Relaxed structures from a DFT study of interstitial Pd in MgAl2O4 (Fd-3m)

They can include metastable forms and reference structures, such as a clean host or a free molecule. Learned potentials proposed many of the starting structures, and made any amorphous part.

A periodic cell (Al24Mg12O48Pd, charge +1, net moment 1 μB), relaxed in HSE06 with forces of up to 0.14 eV/Å left:
85
Lattice="-8.0847 -4.0424 4.0424 -4.0424 4.0424 8.0847 -4.0424 8.0847 -4.0424" pbc="T T T"
Al -4.149 6.168 -2.124
O -6.036 6.246 -1.96
O -10.012 3.93 -0.137
O -4.461 6.443 -0.138
O -6.067 8.128 -0.149
Al -2 1.968 -0.045
Al -8.118 4.055 0.002
Pd -3.118 5.147 0.041
Al -6.215 6.145 -0.013
O -3.925 1.932 0.099
O -6.224 4.204 0.093
O -8.059 5.977 0.107
Mg -7.088 1.028 0.986
Mg -11.087 5.053 0.993
Mg -7.155 9.145 1.041
O -3.965 0.163 1.895
O -10.25 1.931 1.868
O -2.148 2.047 1.92
O -8.021 4.167 1.907
O -6.253 5.983 1.903
Al -2.073 0.061 2.03
Al -4.117 2.032 2.01
Al -6.1 4.083 1.998
Al -8.133 6.071 2.032
Al -10.131 8.082 2.047
O -8.192 -0.117 2.094
O -5.998 2.155 2.117
O -12.29 4.028 2.103
O -8.242 7.985 2.137
O -4.186 3.933 2.152
O -10.041 6.185 2.166
Mg -5.081 -0.987 2.997
Mg -9.114 3.019 3.038
Mg -5.053 7.038 2.989
O -8.145 -1.963 3.874
O -4.22 2.144 3.932
O -6.005 3.946 3.926
O -8.21 6.192 3.937
O -10.024 7.978 3.946
O -9.829 -0.266 3.985
Al -8.02 -0.038 4.005
Al -6.105 2.034 4.033
Al -8.111 8.1 4.019
Al -4.123 4.04 4.056
Al -12.172 4.118 4.077
Al -10.068 6.054 4.094
O -6.188 8.203 4.105
O -8.005 10.023 4.111
O -6.187 0.099 4.17
O -7.988 1.882 4.154
O -10.226 4.14 4.166
O -11.933 5.925 4.266
Mg -7.111 5.066 5.045
Mg -11.147 9.104 5.047
O -3.924 4.13 5.915
O -7.995 8.23 5.917
O -8.076 0.086 5.988
Mg -10.338 0.199 6.006
O -6.21 1.898 5.959
O -12.019 4.167 5.993
O -10.185 5.948 6
Al -14.144 8.07 6.048
Al -6.041 8.066 5.957
Al -8.083 2.052 6.07
Al -10.123 4.03 6.062
Al -12.098 6.059 6.13
O -5.954 6.175 6.137
O -9.982 2.119 6.204
O -8.201 3.935 6.171
O -14.038 6.185 6.152
O -12.251 7.972 6.163
Mg -5.091 3.056 7.048
Mg -9.099 7.123 7.096
Mg -8.93 -1.209 7.208
O -8.198 2.159 7.981
O -10.004 3.943 7.979
O -12.259 6.192 7.987
O -10.205 0.078 8.064
Al -10.102 2.067 8.101
Al -8.105 4.068 8.073
Al -14.167 6.077 8.05
O -12.017 1.896 8.188
O -6.185 4.179 8.2
O -10.205 1.882 9.959
Al -12.119 2.006 10.078

A periodic cell (Al24Mg12O48Pd), relaxed in HSE06:
85
Lattice="-8.0847 -4.0424 4.0424 -4.0424 4.0424 8.0847 -4.0424 8.0847 -4.0424" pbc="T T T"
Al -3.993 6.152 -1.893
Al -6.068 8.109 -1.923
O -5.922 6.216 -1.828
O -9.793 4.06 -0.153
Al -7.985 4.063 -0.031
O -4.142 6.185 -0.016
O -6.004 7.984 0.034
Al -2.05 2.042 0.08
O -7.909 5.933 0.113
Al -6.048 6.092 0.071
O -3.967 1.939 0.164
O -6.114 4.163 0.159
Mg -11.24 4.793 0.911
Mg -7.051 0.997 1.052
Mg -7.132 9.145 1.159
O -7.937 4.127 1.944
O -3.944 0.118 1.97
O -2.166 1.941 1.974
O -6.181 5.93 1.991
Al -8.15 5.991 1.963
O -8.277 7.827 2.033
Al -10.178 7.93 1.972
O -8.226 -0.152 2.112
O -10.092 1.832 2.06
Al -4.049 2.026 2.076
Al -6.053 4.053 2.059
O -10.084 6.034 2.068
O -5.962 2.149 2.182
O -4.165 3.946 2.195
O -12.303 4.06 2.358
Mg -5.023 -1.053 3.082
Mg -9.065 3.042 3.086
Mg -5.07 7.1 3.066
Pd -8.826 10.087 3.282
O -8.231 -1.934 3.922
O -10.04 -0.151 3.926
O -8.297 6.156 3.854
O -10.115 7.829 3.876
Al -8.117 -0.034 4.034
Al -6.074 1.962 4.041
O -4.166 2.134 3.969
Al -10.188 5.991 4
Al -8.16 7.972 3.996
O -6.219 0.06 4.121
O -5.956 3.925 4.096
Al -3.993 4.051 4.067
O -6.255 8.238 4.141
O -7.987 1.873 4.166
Al -12.181 4.062 4.166
O -10.206 4.127 4.216
O -12.037 5.933 4.241
O -7.585 10.736 4.565
Mg -7.231 5.155 4.916
Mg -10.99 9.146 5.016
Mg -11.1 0.998 5.101
O -8.029 0.061 5.935
O -6.249 1.843 5.899
O -3.901 4.222 5.938
O -8.012 8.239 5.896
O -11.992 4.163 6.036
O -10.16 5.93 5.97
Al -8.109 1.962 6.078
Al -10.093 4.052 6.099
Al -12.079 6.092 6.103
O -12.115 7.985 6.146
Al -14.074 8.109 6.082
Al -6.089 8.088 6.062
O -9.968 2.149 6.19
O -8.05 3.925 6.197
O -5.999 6.064 6.155
O -13.976 6.216 6.228
Mg -5.79 3.873 6.376
Mg -9.07 -1.052 7.13
Mg -9.085 7.099 7.082
O -8.181 2.135 7.986
O -9.956 3.945 7.987
O -12.166 6.185 8.009
Al -10.077 2.025 8.103
O -10.184 0.118 8.208
O -11.989 1.939 8.185
Al -8.086 4.052 8.162
Al -14.042 6.151 8.16
O -6.215 4.223 8.258
O -10.179 1.94 9.986
Al -12.075 2.04 10.103

A periodic cell (Al24Mg12O48Pd, charge -1, net moment 1 μB), relaxed in HSE06:
85
Lattice="-8.0847 -4.0424 4.0424 -4.0424 4.0424 8.0847 -4.0424 8.0847 -4.0424" pbc="T T T"
Al -4.022 6.041 -2.092
O -5.912 6.116 -1.991
O -5.838 7.864 -0.255
O -4.092 6.136 -0.189
Al -2.063 1.924 -0.087
O -9.934 3.99 -0.066
Al -5.994 5.999 -0.052
Al -8.029 4.064 0.01
O -3.957 1.865 0.096
O -6.122 4.101 0.081
O -7.898 5.946 0.118
Mg -11.132 5.109 0.958
Mg -7.104 1.005 1.071
Mg -6.386 9.021 1.069
O -2.041 1.797 1.734
Al -1.987 -0.07 1.909
O -3.911 0.071 1.889
O -10.22 1.925 1.902
O -7.909 4.146 1.928
O -6.008 5.816 1.862
O -12.181 3.899 2.04
Al -5.976 3.986 2.005
Al -7.961 6.06 2.019
O -8.274 -0.12 2.131
Al -3.931 1.964 2.055
O -4.107 3.875 2.122
O -9.974 6.2 2.108
O -5.918 2.086 2.186
O -7.48 7.789 2.26
Mg -9.163 3.101 2.972
Mg -5.103 7.059 3.031
Mg -5.05 -0.924 3.145
O -3.33 2.262 3.783
O -8.289 -1.964 3.882
O -10.118 -0.163 3.885
O -5.91 3.86 3.947
Al -12.082 4.015 3.939
O -8.202 6.125 3.939
O -9.984 7.975 3.864
Al -8.291 -0.056 4.032
Al -6.366 2.03 4.027
Al -10.098 6.079 4.009
Al -7.99 8.075 3.981
O -6.517 -0.009 4.108
O -8.192 1.914 4.136
Al -3.938 3.991 4.069
O -10.25 4.183 4.133
O -12.067 5.969 4.123
O -7.926 9.982 4.105
O -6.057 8.24 4.224
Mg -11.152 0.994 5.041
Pd -4.578 1.005 5.041
Mg -7.092 4.973 5.043
Mg -11.138 9.127 4.965
O -12.115 4.203 5.907
O -10.239 5.978 5.918
O -7.971 8.172 5.884
O -8.239 0.074 5.977
O -6.535 1.968 6.043
O -3.898 4.156 5.969
Al -6.085 8.071 6.041
Al -6.397 -0.037 6.074
Al -8.309 2.033 6.086
Al -10.192 4.078 6.067
O -6.001 6.135 6.124
Al -12.075 6.156 6.08
O -10.143 2.184 6.187
O -8.327 3.963 6.154
O -12.172 8.048 6.192
O -13.916 6.31 6.259
Mg -5.061 2.917 6.948
Mg -9.059 7.047 7.03
Mg -9.371 -1.093 7.135
O -8.307 2.177 7.991
O -10.075 3.976 7.974
O -12.172 6.218 8.007
Al -8.128 4.033 8.067
O -6.213 4.051 8.088
Al -14.095 6.099 8.111
O -12.048 1.905 8.212
Al -10.166 2.095 8.151
O -10.126 0.273 8.273
Al -12.159 2.014 10.102
O -10.244 1.998 10.072
Al -10.062 0.098 10.151

A periodic cell (Al24Mg12O48Pd, charge -2), relaxed in HSE06 with forces of up to 0.13 eV/Å left:
85
Lattice="-8.0847 -4.0424 4.0424 -4.0424 4.0424 8.0847 -4.0424 8.0847 -4.0424" pbc="T T T"
Al -4.003 6.091 -2.099
O -5.9 6.148 -2.003
O -5.828 7.898 -0.261
O -4.086 6.168 -0.199
Al -2.132 1.906 -0.119
O -9.932 4.014 -0.083
Al -5.996 6.033 -0.066
Al -8.025 4.087 -0.002
O -3.989 1.867 0.077
O -6.114 4.136 0.051
O -7.889 5.952 0.116
Mg -11.082 5.274 0.893
Mg -6.463 9.082 1.019
Mg -7.113 1.024 1.077
O -2.069 1.809 1.711
O -6.002 5.84 1.843
Al -1.981 -0.043 1.889
O -3.924 0.072 1.877
O -10.196 1.954 1.91
O -7.886 4.15 1.929
O -12.159 3.953 2.018
Al -5.967 4.012 1.97
Al -7.959 6.069 2.034
Al -3.957 1.954 2.074
O -5.923 2.148 2.126
O -4.102 3.894 2.105
O -8.242 -0.136 2.162
O -9.891 6.08 2.246
O -7.462 7.817 2.274
Mg -9.118 3.093 3.001
Mg -5.126 7.09 3.019
Mg -5.087 -0.899 3.173
O -8.447 -2.121 3.802
O -3.286 2.296 3.764
O -10.108 -0.157 3.886
O -5.896 3.916 3.925
Al -12.071 4.049 3.923
O -9.964 7.964 3.877
Al -3.916 4.005 4.042
O -8.143 6.156 3.986
Al -7.976 8.091 3.998
Al -8.269 -0.157 4.06
O -8.099 1.834 4.118
Al -6.29 2.128 4.055
O -12.054 5.976 4.127
Al -10.047 6.063 4.058
O -7.911 10.004 4.101
O -10.231 4.161 4.168
O -6.032 8.279 4.236
O -6.638 -0.744 4.335
Mg -11.124 9.147 4.94
Pd -4.665 0.867 5.008
Mg -11.147 1.008 5.026
Mg -7.093 4.96 5.061
O -3.902 4.136 5.923
O -12.102 4.213 5.913
O -10.236 5.982 5.932
O -7.961 8.219 5.895
O -8.248 0.086 6.023
Al -6.393 -0.151 6.064
Al -8.292 2.012 6.109
O -6.549 2.053 6.12
Al -10.2 4.066 6.077
Al -12.079 6.16 6.07
O -6.049 6.178 6.078
Al -6.07 8.093 6.051
O -10.135 2.178 6.181
O -8.349 3.967 6.154
O -13.92 6.316 6.248
O -12.164 8.057 6.174
Mg -5.058 2.936 6.954
Mg -9.056 7.072 7.016
Mg -9.395 -1.101 7.135
O -8.335 2.184 8.014
O -10.097 3.981 7.976
O -12.171 6.241 8
Al -8.149 4.025 8.071
O -6.261 4.039 8.082
Al -14.088 6.132 8.11
O -12.06 1.918 8.193
Al -10.178 2.105 8.156
O -10.12 0.29 8.265
Al -10.06 0.113 10.138
Al -12.191 1.99 10.084
O -10.264 1.995 10.05

A periodic cell (Al24Mg12O48Pd, charge +4), relaxed in DD-RSH-CAM with forces of up to 0.14 eV/Å left:
85
Lattice="-8.0847 -4.0424 4.0424 -4.0424 4.0424 8.0847 -4.0424 8.0847 -4.0424" pbc="T T T"
Al -2.036 4.018 -1.975
Al -4.056 6.072 -1.967
O -5.967 6.209 -1.849
O -4.197 6.235 -0.067
Al -2.065 1.983 0.02
O -9.981 3.964 -0.047
Al -8.086 4.021 0.045
Al -6.062 6.047 0.023
O -6.135 8.041 0.01
O -3.987 1.817 0.156
O -6.19 4.202 0.163
O -7.973 6.099 0.166
Mg -7.08 0.983 1.038
Mg -11.157 5.04 1.047
O -10.23 1.878 1.941
O -2.176 1.876 1.904
O -7.958 4.188 1.942
O -8.122 8.018 1.945
Mg -6.172 8.444 1.938
Al -2.026 -0.001 2.015
Al -4.076 2.058 1.996
Al -6.058 4.041 2.047
O -6.175 6.066 1.951
Pd -10.102 8.088 2.026
O -8.224 -0.158 2.148
O -5.972 2.142 2.143
Al -8.063 6.017 2.071
O -4.176 3.912 2.166
O -12.289 3.958 2.209
O -9.961 6.14 2.185
O -3.95 0.107 2.275
Mg -5.178 -1.297 2.915
Mg -9.096 3.017 3.046
Mg -4.922 6.889 3.21
O -5.965 3.924 3.941
O -8.191 6.24 3.935
O -8.213 -1.915 3.955
O -10.054 -0.148 3.955
Al -8.223 -0.034 4.015
Al -6.138 2.088 4.001
O -4.192 2.075 3.952
O -9.971 7.975 3.98
O -6.192 8.192 4.047
O -5.925 0.127 4.127
Al -3.887 0.347 4.137
O -7.981 1.823 4.138
Al -4.024 3.968 4.105
Al -12.069 4.062 4.065
Al -10.097 6.034 4.115
O -10.219 4.14 4.207
O -11.985 5.945 4.204
Al -8.082 8.096 4.195
O -7.986 9.972 4.22
Mg -11.164 1.003 5.068
Mg -7.094 5.05 5.061
Mg -11.13 9.124 5.094
O -7.996 0.081 5.929
O -6.244 1.937 5.925
O -3.962 4.079 5.997
O -12.163 4.155 5.991
O -10.227 5.922 6.002
O -7.971 8.183 6.014
Al -8.154 2.017 6.052
O -8.233 3.897 6.146
Al -10.135 4.016 6.103
Al -12.088 6.138 6.129
Al -14.184 8.019 6.078
O -10.029 2.108 6.189
O -5.981 6.153 6.201
O -12.226 8.015 6.242
O -13.983 6.211 6.277
Mg -9.137 -1.101 7.122
Mg -5.065 2.988 7.117
Mg -9.123 7.059 7.143
O -8.218 2.118 7.979
O -10.009 3.876 7.995
Al -8.122 4.006 7.982
O -12.22 6.199 8.039
Al -10.116 1.929 8.089
O -10.223 0.033 8.216
O -6.262 4.1 8.244
Al -14.134 6.131 8.17
O -11.986 1.779 8.272
O -10.301 1.785 9.957
Al -12.17 1.932 10.141

A periodic cell (Al24Mg12O48Pd, charge +3, net moment 1 μB), relaxed in DD-RSH-CAM:
85
Lattice="-8.0847 -4.0424 4.0424 -4.0424 4.0424 8.0847 -4.0424 8.0847 -4.0424" pbc="T T T"
Al -4.051 5.991 -1.96
Al -6.041 7.95 -1.993
O -5.927 6.081 -1.879
O -9.959 3.84 -0.08
O -4.136 6.077 -0.072
O -5.902 7.835 -0.108
Al -8.062 3.974 0.046
Al -6.059 5.986 0.048
Al -2.031 1.993 0.102
O -3.929 1.888 0.194
O -6.171 4.085 0.177
O -7.966 5.879 0.158
Mg -6.295 9.598 0.298
Mg -11.136 4.944 1.004
Mg -7.067 0.957 1.069
O -10.248 1.83 1.931
O -3.949 0.075 1.981
Al -4.071 1.961 2.033
O -7.969 4.086 1.959
O -6.193 5.879 1.969
Al -8.101 5.977 2.006
Al -10.167 7.999 2.041
O -2.159 1.862 2.138
Al -6.076 3.998 2.061
O -10.022 6.132 2.119
Pd -8.092 10.004 2.124
O -8.232 -0.173 2.169
O -5.936 2.09 2.219
O -12.219 3.826 2.159
O -4.163 3.853 2.227
O -8.284 8.054 2.202
Mg -9.138 2.98 3.042
Mg -5.052 7.03 3.047
Mg -5.041 -1.048 3.123
O -8.265 6.172 3.863
O -10.072 7.892 3.94
O -8.218 -1.95 3.981
O -10.017 -0.197 3.958
Al -10.155 6.016 4.034
Al -8.103 -0.034 4.056
Al -6.154 1.962 4.05
O -4.151 2.093 4.137
Al -12.093 3.912 4.068
O -5.951 3.878 4.074
Al -4.04 4.04 4.059
Al -8.115 7.994 4.103
O -7.907 9.865 4.077
O -6.209 0.09 4.182
O -8.014 1.878 4.178
O -10.221 4.125 4.181
O -12.146 5.872 4.189
O -6.167 8.086 4.22
Mg -7.2 5.121 4.932
Mg -11.123 0.939 5.106
Mg -11.107 9.058 5.076
O -7.969 0.131 5.933
O -10.205 5.894 5.95
O -6.205 1.902 5.969
O -3.928 3.955 6.009
O -11.993 4.1 5.98
O -7.982 8.12 5.963
Al -8.137 1.99 6.091
Al -10.122 4.004 6.098
Al -12.066 6 6.124
Al -6.085 8.025 6.093
Al -14.059 8.068 6.14
O -9.995 2.104 6.219
O -8.071 3.896 6.233
O -5.936 5.946 6.232
O -14.012 6.124 6.197
O -12.206 7.903 6.219
Mg -5.847 3.77 6.525
Mg -8.983 -0.921 7.039
Mg -9.11 7.025 7.117
O -8.225 2.09 8.013
O -9.984 3.898 8.002
O -12.218 6.097 8.006
Al -10.1 1.989 8.136
Al -8.124 4.004 8.193
Al -14.08 5.97 8.161
O -10.214 -0.008 8.262
O -11.999 1.839 8.276
O -6.217 4.164 8.319
O -10.237 1.838 10.057
Al -12.107 2.03 10.17

A periodic cell (Al24Mg12O48Pd, charge +2, net moment 2 μB), relaxed in DD-RSH-CAM with forces of up to 0.13 eV/Å left:
85
Lattice="-8.0847 -4.0424 4.0424 -4.0424 4.0424 8.0847 -4.0424 8.0847 -4.0424" pbc="T T T"
Al -4.029 6.081 -2.036
O -6.055 6.197 -1.915
O -9.969 3.951 -0.091
O -4.175 6.203 -0.131
O -6.016 7.995 -0.111
Al -2.038 2.045 -0.007
Al -8.067 4.012 0.039
Al -6.015 6.033 0.027
O -3.952 1.919 0.122
O -6.16 4.162 0.132
O -7.945 5.923 0.09
Mg -11.108 5.093 0.988
Mg -7.052 0.996 1.054
Mg -6.885 9.263 1.167
O -3.936 0.091 1.871
O -10.227 1.927 1.911
O -2.172 1.913 1.914
O -7.96 4.161 1.921
O -6.175 5.955 1.908
Al -10.113 0.016 2.028
Al -1.985 0.042 1.974
Al -4.06 2.077 1.994
Al -6.061 4.044 2.041
O -8.23 -0.094 2.147
O -12.26 3.942 2.133
Al -8.072 6.028 2.064
O -9.969 6.18 2.127
O -8.165 7.987 2.067
Mg -4.396 -1.858 2.177
O -5.949 2.148 2.173
O -4.164 3.937 2.166
Mg -9.11 3.044 3.036
Mg -5.056 7.087 3.042
O -8.235 -1.888 3.943
O -10.029 -0.096 3.937
Pd -4.303 -0.113 3.921
O -8.164 6.18 3.921
O -9.909 7.92 3.868
Al -8.14 0.012 4.048
O -4.167 2.083 3.967
O -5.956 3.93 3.956
Al -12.115 4.069 4.043
Al -10.081 6.04 4.028
Al -8.04 8.09 4.044
Al -6.157 2.078 4.081
Al -4.067 4.069 4.069
O -6.172 8.239 4.14
O -7.976 10.007 4.145
O -6.291 0.189 4.234
O -8.026 1.936 4.191
O -10.226 4.166 4.164
O -12.015 5.979 4.168
Mg -10.939 8.986 4.909
Mg -11.133 1.027 5.064
Mg -7.075 5.057 5.08
O -12.029 4.18 5.943
O -10.211 5.977 5.935
O -7.991 8.227 5.939
O -8.015 0.135 6.005
O -6.23 1.923 6.012
O -3.951 4.149 5.966
Al -6.138 0.002 6.087
Al -8.124 2.023 6.082
Al -10.122 4.049 6.075
Al -12.074 6.091 6.08
O -10.008 2.136 6.208
O -8.213 3.917 6.197
O -5.972 6.202 6.184
O -13.93 6.279 6.243
O -12.214 8.151 6.176
Mg -9.135 -1.006 7.082
Mg -5.078 3.057 7.086
Mg -9.09 7.088 7.076
O -10.01 3.931 7.966
Al -8.11 4.08 8.047
O -12.188 6.207 7.977
Al -10.186 2.019 8.069
O -8.224 2.129 8.123
Al -14.118 6.103 8.129
O -10.263 0.094 8.213
O -12.051 1.914 8.209
O -6.202 4.18 8.194
O -10.268 1.892 9.972
Al -10.156 0.024 10.127
Al -12.145 2.049 10.129

A periodic cell (Al24Mg12O48Pd, charge +1, net moment 1 μB), relaxed in DD-RSH-CAM with forces of up to 0.21 eV/Å left:
85
Lattice="-8.0847 -4.0424 4.0424 -4.0424 4.0424 8.0847 -4.0424 8.0847 -4.0424" pbc="T T T"
Al -4.154 6.173 -2.131
O -6.034 6.252 -1.967
O -4.461 6.448 -0.164
O -6.069 8.128 -0.159
O -10.004 3.928 -0.135
Al -2.001 1.976 -0.043
Al -8.111 4.055 0
Al -6.204 6.145 -0.017
O -3.927 1.933 0.104
O -6.219 4.203 0.097
Pd -3.118 5.148 0.056
O -8.044 5.975 0.106
Mg -7.088 1.028 0.988
Mg -11.09 5.057 0.989
Mg -7.153 9.143 1.039
O -3.963 0.171 1.891
O -10.254 1.925 1.875
O -2.152 2.051 1.918
O -8.012 4.172 1.9
O -6.248 5.98 1.899
Al -2.076 0.063 2.027
Al -4.117 2.031 2.015
Al -6.095 4.081 1.999
Al -8.126 6.072 2.03
Al -10.127 8.081 2.047
O -8.198 -0.12 2.097
O -5.994 2.157 2.123
O -12.296 4.025 2.094
O -8.243 7.982 2.144
O -4.183 3.92 2.169
O -10.031 6.187 2.163
Mg -5.078 -0.988 3.002
Mg -9.107 3.026 3.033
Mg -5.051 7.041 2.991
O -8.148 -1.958 3.867
O -4.229 2.143 3.936
O -6 3.943 3.925
O -8.216 6.192 3.934
O -10.022 7.972 3.942
O -9.829 -0.265 3.988
Al -8.026 -0.037 4.008
Al -6.107 2.033 4.036
Al -8.113 8.098 4.024
Al -4.123 4.036 4.06
Al -12.176 4.113 4.07
Al -10.073 6.05 4.088
O -6.193 8.207 4.114
O -8.002 10.02 4.117
O -6.198 0.101 4.173
O -7.986 1.882 4.16
O -10.231 4.139 4.168
O -11.939 5.918 4.257
Mg -7.111 5.065 5.046
Mg -11.149 9.105 5.046
O -3.92 4.134 5.913
O -7.99 8.235 5.922
O -8.076 0.089 5.987
Mg -10.342 0.203 6.014
O -6.216 1.893 5.959
O -12.018 4.167 5.983
O -10.196 5.941 5.987
Al -6.04 8.063 5.953
Al -8.082 2.052 6.075
Al -10.124 4.026 6.061
Al -12.103 6.055 6.123
O -5.951 6.181 6.141
Al -14.144 8.07 6.054
O -9.97 2.116 6.218
O -8.205 3.932 6.176
O -14.039 6.189 6.16
O -12.255 7.966 6.164
Mg -5.09 3.056 7.051
Mg -9.107 7.111 7.087
Mg -8.932 -1.205 7.208
O -8.198 2.167 7.983
O -10.002 3.94 7.974
O -12.259 6.192 7.979
O -10.208 0.083 8.063
Al -10.099 2.068 8.104
Al -8.106 4.072 8.074
Al -14.165 6.079 8.056
O -12.014 1.892 8.194
O -6.19 4.192 8.201
O -10.207 1.878 9.955
Al -12.118 2.005 10.078

A periodic cell (Al24Mg12O48Pd), relaxed in DD-RSH-CAM with forces of up to 0.15 eV/Å left:
85
Lattice="-8.0847 -4.0424 4.0424 -4.0424 4.0424 8.0847 -4.0424 8.0847 -4.0424" pbc="T T T"
Al -2.04 4.052 -2.016
Al -3.994 6.153 -1.897
Al -6.069 8.108 -1.93
O -5.923 6.219 -1.833
O -9.798 4.053 -0.159
Al -7.997 4.066 -0.029
O -4.146 6.188 -0.027
O -5.999 7.976 0.023
Al -2.054 2.044 0.079
O -7.911 5.932 0.119
Al -6.051 6.09 0.063
O -3.968 1.942 0.172
O -6.129 4.166 0.158
Mg -11.237 4.791 0.914
Mg -7.054 1.001 1.049
Mg -7.129 9.137 1.145
O -7.936 4.135 1.944
O -3.942 0.123 1.964
O -2.171 1.937 1.971
O -6.179 5.927 1.98
Al -8.144 5.995 1.968
Al -10.174 7.931 1.976
O -8.225 -0.157 2.119
O -10.089 1.829 2.063
Al -4.05 2.028 2.078
Al -6.056 4.053 2.054
O -10.071 6.045 2.081
O -8.275 7.828 2.051
O -5.961 2.153 2.189
O -4.172 3.945 2.199
O -12.309 4.053 2.352
Mg -5.026 -1.05 3.078
Mg -9.062 3.036 3.09
Mg -5.066 7.099 3.06
Pd -8.828 10.071 3.288
O -8.235 -1.931 3.918
O -10.032 -0.156 3.927
O -8.289 6.151 3.863
O -10.097 7.83 3.878
Al -8.112 -0.038 4.039
Al -6.074 1.965 4.046
O -4.168 2.14 3.966
Al -10.182 5.994 4.006
Al -8.151 7.954 4.004
O -6.217 0.063 4.132
O -5.953 3.923 4.098
Al -3.996 4.057 4.065
O -6.256 8.236 4.147
O -7.982 1.866 4.17
Al -12.18 4.065 4.153
O -10.207 4.135 4.217
O -12.03 5.931 4.239
O -7.579 10.717 4.571
Mg -7.223 5.148 4.925
Mg -11.004 9.138 5.02
Mg -11.103 1.002 5.098
O -8.018 0.064 5.936
O -6.251 1.841 5.898
O -3.904 4.239 5.923
O -8.005 8.237 5.895
O -11.993 4.165 6.021
O -10.17 5.926 5.972
Al -8.104 1.964 6.077
Al -10.098 4.052 6.096
Al -12.087 6.091 6.1
Al -14.081 8.108 6.081
O -9.961 2.153 6.192
O -8.048 3.923 6.199
O -5.994 6.063 6.159
O -13.98 6.219 6.227
O -12.127 7.977 6.152
Mg -5.772 3.865 6.393
Mg -9.073 -1.05 7.127
Mg -9.091 7.099 7.086
O -8.184 2.14 7.984
O -9.952 3.944 7.98
O -12.178 6.189 8.005
Al -10.075 2.027 8.102
O -10.19 0.122 8.21
O -11.981 1.942 8.184
Al -8.088 4.058 8.159
Al -14.047 6.153 8.159
O -6.229 4.239 8.255
O -10.182 1.936 9.981
Al -12.075 2.043 10.099

A periodic cell (Al24Mg12O48Pd, charge -1, net moment 1 μB), relaxed in DD-RSH-CAM with forces of up to 0.11 eV/Å left:
85
Lattice="-8.0847 -4.0424 4.0424 -4.0424 4.0424 8.0847 -4.0424 8.0847 -4.0424" pbc="T T T"
Al -4.021 6.042 -2.091
O -5.909 6.127 -1.984
O -4.098 6.139 -0.19
O -5.83 7.867 -0.244
Al -2.057 1.927 -0.083
O -9.935 3.983 -0.077
Al -8.032 4.064 0.009
Al -5.994 6.003 -0.047
O -3.949 1.864 0.095
O -6.129 4.109 0.082
O -7.895 5.944 0.123
Mg -11.133 5.1 0.957
Mg -7.102 1.004 1.064
Mg -6.405 9.023 1.067
O -2.047 1.799 1.733
Al -1.989 -0.063 1.92
O -3.909 0.083 1.892
O -10.224 1.926 1.896
O -7.912 4.154 1.923
O -6.015 5.815 1.862
Al -3.926 1.975 2.05
O -12.187 3.897 2.05
Al -5.979 3.992 2.005
Al -7.96 6.062 2.021
O -8.274 -0.126 2.13
O -4.116 3.882 2.115
O -9.982 6.208 2.11
O -5.921 2.095 2.189
O -7.492 7.784 2.27
Mg -9.163 3.097 2.973
Mg -5.102 7.058 3.032
Mg -5.061 -0.932 3.136
O -3.341 2.275 3.769
O -8.289 -1.963 3.876
O -10.103 -0.162 3.881
O -5.911 3.856 3.944
Al -12.081 4.014 3.944
O -8.21 6.125 3.939
O -9.988 7.972 3.857
Al -8.283 -0.057 4.025
Al -6.367 2.031 4.028
Al -10.101 6.079 4.007
Al -7.985 8.071 3.984
O -6.521 0 4.115
O -8.179 1.916 4.135
Al -3.933 3.994 4.062
O -10.255 4.185 4.133
O -12.068 5.962 4.129
O -7.923 9.975 4.11
O -6.061 8.239 4.229
Mg -11.147 0.998 5.035
Pd -4.579 1.003 5.043
Mg -7.093 4.979 5.047
Mg -11.138 9.127 4.975
O -12.102 4.199 5.909
O -10.244 5.972 5.915
O -7.963 8.176 5.883
O -8.229 0.079 5.969
O -6.537 1.961 6.035
O -3.897 4.152 5.959
Al -6.079 8.071 6.04
Al -6.402 -0.034 6.071
Al -8.3 2.037 6.088
Al -10.184 4.075 6.066
Al -12.075 6.148 6.081
O -5.994 6.136 6.132
O -10.126 2.185 6.186
O -8.326 3.961 6.162
O -12.179 8.037 6.195
O -13.91 6.298 6.257
Mg -5.069 2.922 6.958
Mg -9.062 7.049 7.032
Mg -9.369 -1.092 7.133
O -8.306 2.183 7.991
O -10.068 3.966 7.973
O -12.178 6.222 8.004
Al -10.161 2.087 8.149
Al -8.126 4.035 8.072
O -6.216 4.059 8.102
Al -14.095 6.095 8.109
O -12.039 1.901 8.214
O -10.132 0.272 8.272
Al -10.066 0.086 10.144
Al -12.158 2.009 10.101
O -10.248 1.982 10.065
